In the lab, AuSn (P63/mmc) shows a volume of 22.35 Å³/atom (diffraction). With MACE-MPA-0 (machine-learned potential), we obtain for cubic AuSn (space group No. 221) a volume of 22.6 Å^3/atom.
Calculations on tetragonal Ta3AuZn2 (space group No. 123) with PET-OMat-S (machine-learned potential) yield a volume of 16.6 Å^3/atom.